Calculated properties

With PBE, we obtain for IrPt (space group C2/m) (at 4 GPa) an electronic DOS in a window of about ±0.2 eV centered on the Fermi energy of 1.280 states/eV per atom and an average Fermi velocity of 3.913 10⁵ m/s.
With PBEsol, we obtain for a two-dimensional (2D) nanosheet of ZrNbS2Te2 (biaxial in-plane strain ε = -2.4%) an electronic DOS in a window of about ±0.2 eV centered on the Fermi energy of 0.480 states/eV per atom, a strain energy Es of 11.30 meV atom⁻¹ and an average in-plane stress (tensile positive) of -2.118 N/m.
Calculations on Ru2SrBaO6 (space group Amm2) with LDA yield an electronic DOS in a window of about ±0.2 eV centered on the Fermi energy of 0.595 states/eV per atom.
Calculations on Sn2PbAu2Zn (space group R3m) with PBEsol yield an electronic DOS in a window of about ±0.2 eV centered on the Fermi energy of 0.379 states/eV per atom.
With RPBE, we obtain for SnZnTe2 (space group R-3m) an electronic DOS in a window of about ±0.2 eV centered on the Fermi energy of 0.241 states/eV per atom, an average Fermi velocity of 6.283 10⁵ m/s, an arithmetic mean of the Voigt and Reuss shear moduli of 19.25 GPa, a polycrystalline Young's modulus (Hill) of 50.81 GPa, an elastic stiffness constant C11 of 68.57 GPa and an elastic stiffness constant C12 of 37.41 GPa.
With optB88-vdW, we obtain for CdGePAs (space group R3m) an electronic DOS in a window of about ±0.2 eV centered on the Fermi energy of 0.210 states/eV per atom.
With PBE, we obtain for Al4CuPt (space group P4/mmm) (remark: doubtful: the k-mesh, or the interpolation on it, may be too coarse) an electronic DOS in a window of about ±0.2 eV centered on the Fermi energy of 0.360 states/eV per atom.
Calculations on HgPb2Se2Te (space group Immm) with r2SCAN (remark: doubtful) yield an electronic DOS in a window of about ±0.2 eV centered on the Fermi energy of 0.212 states/eV per atom.
With AM05, we obtain for CsCl-type rhodium aluminide an electronic DOS in a window of about ±0.2 eV centered on the Fermi energy of 0.265 states/eV per atom and an average Fermi velocity of 5.718 10⁵ m/s.
Calculations on Al (space group Fm-3m) with r²SCAN+D4 yield an electronic DOS in a window of about ±0.2 eV centered on the Fermi energy of 0.343 states/eV per atom, an average Fermi velocity of 15.41 10⁵ m/s, an arithmetic mean of the Voigt and Reuss shear moduli of 48.49 GPa, a polycrystalline Young's modulus (Hill) of 124.6 GPa, an elastic stiffness constant C11 of 152.0 GPa and an elastic stiffness constant C12 of 68.44 GPa. In the lab, Al (Fm-3m) shows a shear modulus of 26.1 GPa, a Young's modulus of 69 GPa (bulk), a C11 of 108.2 GPa (single crystal, 293 K, isothermal) and a C12 of 62.2 GPa (single crystal, 293 K, isothermal).
With WC, we obtain for CoMnTe2 (space group P-3m1) an electronic DOS in a window of about ±0.2 eV centered on the Fermi energy of 0.774 states/eV per atom, an average Fermi velocity of 3.214 10⁵ m/s, a spin polarization ratio near the Fermi energy of -6.48 % and a maximum local spin moment of 3.113 Bohr magnetons.
With LDA, we obtain for WPbSe4 (space group P2/m) (keeping the SnWSe4 lattice) an electronic DOS in a window of about ±0.2 eV centered on the Fermi energy of 0.373 states/eV per atom.